Computed values

When Ni3CoO4 (space group Pm-3m, no. 221) is calculated with r2SCAN, the largest atom-resolved magnetic moment is 2.50 μ_B, the magnetization is 0.00 T and the energy of the lowest non-ferromagnetic order relative to the ferromagnetic state is -257 meV per magnetic atom.
We ran r2SCAN on CsMnAu4Zn3 (space group Cm, no. 8) and found that its largest atom-resolved magnetic moment is 4.12 μ_B, its magnetization is 0.25 T, its magnitude of the spin polarisation P at the Fermi energy is 7 % and its energy of the lowest non-ferromagnetic order relative to the ferromagnetic state is 7 meV per magnetic atom.
When LiOsO2F2 (space group P2/c) is calculated with r2SCAN, the largest atom-resolved magnetic moment is 1.17 μ_B and the magnetization is 0.00 T.
We ran r2SCAN+rVV10 on 1T-TiCl2 and found that its largest atom-resolved magnetic moment is 1.40 μ_B, its magnetization is 0.00 T and its energy of the lowest non-ferromagnetic order relative to the ferromagnetic state is -77 meV per magnetic atom.
We ran r2SCAN on Cu2FeCrS4 (space group P1) and found that its largest atom-resolved magnetic moment is 3.34 μ_B, its magnetization is 0.00 T and its energy of the lowest non-ferromagnetic order relative to the ferromagnetic state is -165 meV per magnetic atom.
When tetragonal MnCuAs is calculated with PBE, the largest atom-resolved magnetic moment is 3.27 μ_B, the magnetization is 0.00 T, the magnitude of the spin polarisation P at the Fermi energy is 0.0 % and the energy of the lowest non-ferromagnetic order relative to the ferromagnetic state is -179 meV per magnetic atom. Experimentally, MnCuAs (tetragonal Cu2Sb type, P4/nmm) has an ordered moment of 3.6 μB (film, for Mn, 300 K, neutron diffraction).
When Rb2KCuF6 (space group Fm-3m, no. 225) is calculated with r2SCAN, the largest atom-resolved magnetic moment is 1.22 μ_B, the magnetization is 0.00 T and the energy of the lowest non-ferromagnetic order relative to the ferromagnetic state is -2 meV per magnetic atom.
When Co3O2F4 (space group C2/m, no. 12) is calculated with r2SCAN, the largest atom-resolved magnetic moment is 2.74 μ_B, the magnetization is 0.37 T and the energy of the lowest non-ferromagnetic order relative to the ferromagnetic state is -144 meV per magnetic atom.
We ran r2SCAN on MnFe2N3 (space group I-4m2, no. 119) and found that its largest atom-resolved magnetic moment is 3.17 μ_B, its magnetization is 0.00 T, its magnitude of the spin polarisation P at the Fermi energy is 0.0 % and its energy of the lowest non-ferromagnetic order relative to the ferromagnetic state is -239 meV per magnetic atom.
We ran r2SCAN+rVV10 on CrZrF6 (space group I4/mmm, no. 139) and found that its largest atom-resolved magnetic moment is 3.13 μ_B, its magnetization is 0.00 T and its energy of the lowest non-ferromagnetic order relative to the ferromagnetic state is -2 meV per magnetic atom.
We ran r2SCAN on ReMnAl4 (space group P4/mmm, no. 123) and found that its largest atom-resolved magnetic moment is 3.14 μ_B, its magnetization is 0.42 T, its magnitude of the spin polarisation P at the Fermi energy is 60 % and its energy of the lowest non-ferromagnetic order relative to the ferromagnetic state is 39 meV per magnetic atom.
When CeCoGa5 (space group P4/mmm, no. 123) is calculated with r2SCAN, the largest atom-resolved magnetic moment is 0.59 μ_B, the magnetization is 0.07 T, the magnitude of the spin polarisation P at the Fermi energy is 27 % and the energy of the lowest non-ferromagnetic order relative to the ferromagnetic state is 6 meV per magnetic atom.
We ran PBE on Cr3Se4 (space group C2/m, no. 12) and found that its largest atom-resolved magnetic moment is 3.07 μ_B, its magnetization is 0.00 T, its magnitude of the spin polarisation P at the Fermi energy is 0.0 % and its energy of the lowest non-ferromagnetic order relative to the ferromagnetic state is -27 meV per magnetic atom. When Cr3Se4 (C2/m) is measured, the ordered moment is 3 μB (for Cr, 4.2 K, Cr II site).
We ran r2SCAN+U on Cd3Mn2O5 (space group C2/m, no. 12) and found that its largest atom-resolved magnetic moment is 4.29 μ_B, its magnetization is 0.00 T and its energy of the lowest non-ferromagnetic order relative to the ferromagnetic state is -17 meV per magnetic atom.
When FeCoNi2Al4 (space group P4/mmm, no. 123) is calculated with r2SCAN, the largest atom-resolved magnetic moment is 1.51 μ_B, the magnetization is 0.00 T, the magnitude of the spin polarisation P at the Fermi energy is 8 % and the energy of the lowest non-ferromagnetic order relative to the ferromagnetic state is -68 meV per magnetic atom.
When LaMnCuGe2 (space group I-4m2, no. 119) is calculated with PBE, the largest atom-resolved magnetic moment is 3.22 μ_B, the magnetization is 0.44 T, the magnitude of the spin polarisation P at the Fermi energy is 36 % and the energy of the lowest non-ferromagnetic order relative to the ferromagnetic state is 69 meV per magnetic atom.
When K3Cr4F12 (space group P1, no. 1) is calculated with r2SCAN+U, the largest atom-resolved magnetic moment is 3.07 μ_B, the magnetization is 0.64 T and the energy of the lowest non-ferromagnetic order relative to the ferromagnetic state is 14 meV per magnetic atom.
When MnP-type RuAs is calculated with r2SCAN+rVV10, the largest atom-resolved magnetic moment is 0.32 μ_B, the magnetization is 0.00 T, the magnitude of the spin polarisation P at the Fermi energy is 0.0 % and the energy of the lowest non-ferromagnetic order relative to the ferromagnetic state is -13 meV per magnetic atom.
When TlCuMnTe2 (space group Cc, no. 9) is calculated with r2SCAN, the largest atom-resolved magnetic moment is 4.23 μ_B, the magnetization is 0.00 T and the energy of the lowest non-ferromagnetic order relative to the ferromagnetic state is -105 meV per magnetic atom.
When Ba6Ni5O15 (space group R32) is calculated with r2SCAN (remark: the magnetic order is undecided), the largest atom-resolved magnetic moment is 1.62 μ_B, the magnetization is 0.00 T and the energy of the lowest non-ferromagnetic order relative to the ferromagnetic state is 0.0 meV per magnetic atom.
When Li4YbAs2 (space group R-3m) is calculated with r2SCAN+rVV10 (remark: the magnetic order is undecided), the largest atom-resolved magnetic moment is 0.10 μ_B, the magnetization is 0.01 T, the magnitude of the spin polarisation P at the Fermi energy is 79 % and the energy of the lowest non-ferromagnetic order relative to the ferromagnetic state is 1 meV per magnetic atom.
We ran r2SCAN+rVV10 on TcCo2RhP2 (space group Pmn21, no. 31) and found that its largest atom-resolved magnetic moment is 1.08 μ_B, its magnetization is 0.49 T, its magnitude of the spin polarisation P at the Fermi energy is 23 % and its energy of the lowest non-ferromagnetic order relative to the ferromagnetic state is 11.1 meV per magnetic atom.
When CuFeCl4 (space group C2/c, no. 15) is calculated with r2SCAN+U, the largest atom-resolved magnetic moment is 3.63 μ_B, the magnetization is 0.45 T and the energy of the lowest non-ferromagnetic order relative to the ferromagnetic state is 4 meV per magnetic atom.
We ran r2SCAN on Mn2BiSb (space group P-6m2, no. 187) and found that its largest atom-resolved magnetic moment is 4.02 μ_B, its magnetization is 0.98 T, its magnitude of the spin polarisation P at the Fermi energy is 9 % and its energy of the lowest non-ferromagnetic order relative to the ferromagnetic state is 48 meV per magnetic atom.